Calculated properties

formula  space group  system  theory  remark  result  expt.
Au3Ag  Cmmm  -  HISS  -  cell volume per atom 17.5 Å^3/atom  -
TaCo4Al5  P4/mmm  -  vdW-DF  -  density of electronic states g(E) within roughly 0.2 eV on either side of the Fermi level 0.485 states/eV per atom  -
GeRu2  Pnma  -  BEEF-vdW  -  cell volume per atom 14.2 Å^3/atom  -
LiHZnCO4  Pmn21  P substituting for O (site 3 of 4), 1 in 16  PBEsol  -  net spin magnetisation per cell 1 μ_B; maximum local spin moment 0.248 μ_B  -
AgCu9 (110) surface  P4/mmm  5.5 Å film  LDA  doubtful: it includes the strain energy of another functional's geometry  γ_surf 2.14 J/m²  -
Cd8Se5Te3  P3m1  point defect Se_i^{0}, 48-atom cell  LDA  -  theoretical energy gap between occupied and unoccupied states 0.000 eV  -
Ga5P2Sb3  Imm2  -  sX-LDA  -  theoretical E_gap 0.44 eV  GaP0.40Sb0.60 (alloy, zinc blende, F-43m): band gap 1.04 eV (film, 300 K, spectroscopic ellipsometry)
C2UW (001) surface  Pnma  11.0 Å film  r²SCAN+D3(BJ)  -  γ_surf 3.58 J/m²  -
Cs2F12La2PbSn  P3  -  PBEsol  -  cell volume per atom 17.0 Å^3/atom  -
Co5Fe2NiPt  Cm  -  EAM (force field)  -  shear sound speed (polycrystalline) 2.091 km s⁻¹; θD from the mean sound velocity 311.9 K  -
BaSi2  R-3m  point defect Sr_Ba, 1 in 8  BLYP  doubtful: it includes the strain energy of another functional's geometry  substitution energy -0.12 eV  -
Rb4BeP2  -  (11-20) film, about 9 Å thick (on the ordered crystal's own axes), with Sn for the outermost Be  PBEsol  -  mean nearest-neighbour (NN) spacing 2.875 Å; height difference Δz between the highest and lowest atoms 7.988 Å; nearest-neighbor distance between a substituted site and the rest of the film 2.510 Å  -
Br6Rb2Te  I4/m  -  PBEsol  -  cell volume per atom 34.3 Å^3/atom  -
InO4V-I  -  point defect Sb_In (site 1 of 2), 1 in 4  WC  doubtful: it includes the strain energy of another functional's geometry  substitution energy 1.44 eV  -
AgN4NaTa2  I-4  -  r²SCAN  -  me* 0.63 m_e  -
HMnCl3  P-1  sheet, 1 layer  HISS  not the ground state  ionisation energy 7.99 eV  -
YLu3Sc4In4O2  Amm2  -  SevenNet-0 (machine-learned potential)  -  isotropic shear modulus μ (Hill approximation) 20.48 GPa; modulus of elasticity (Hill average) 56.17 GPa; maximum zone-centre vibrational frequency of the computational cell 327.1 cm^-1; mixing energy relative to Y2Sc2In2O and Lu2Sc2In2O in the I4/mmm structure -4.825 meV/atom; Poisson's ratio (Voigt–Reuss–Hill average) 0.371; aggregate compressional wave velocity VP 3.840 km s⁻¹  -
Al3As5B2  Cm  point defect V_As^{0} (next to 1 B), 30-atom cell, from the pure elements  r²SCAN  -  E_f 3.56 eV  -
Al2Ti3W3 (10-10) surface  R32  8.2 Å film  HSEsol  -  vacuum work function 4.08 eV  -
AgPdSr2  P2_1/m  point defect V_Ag^{0}, 32-atom cell, from the pure elements  r²SCAN  -  E_f 0.64 eV  -
GeNi5 (110) surface  Cmme  8.1 Å film  HSEsol  -  theoretical E_gap 0.00 eV  -
Nb2V3Mo2  R-3m  (10-11) surface, 7.5 Å film  PBEsol+DMFT  -  maximum dynamically screened moment of a d shell in the paramagnetic state 0.454 μ_B; instantaneous d-shell moment (maximum over sites) 1.974 μ_B; ratio of the quasiparticle effective mass to the band mass 1.296  -
S4TeZr  P2/m  two-dimensional structure, 3 layers  rVV10  -  ionisation energy 6.22 eV  -
Ru3Y3Zn8  C2/m  point defect V_Y^{0} (12-fold site), 28-atom cell  SG4  -  density of electronic states g(E) within roughly 0.4 eV on either side of the Fermi level 0.642 states/eV per atom  -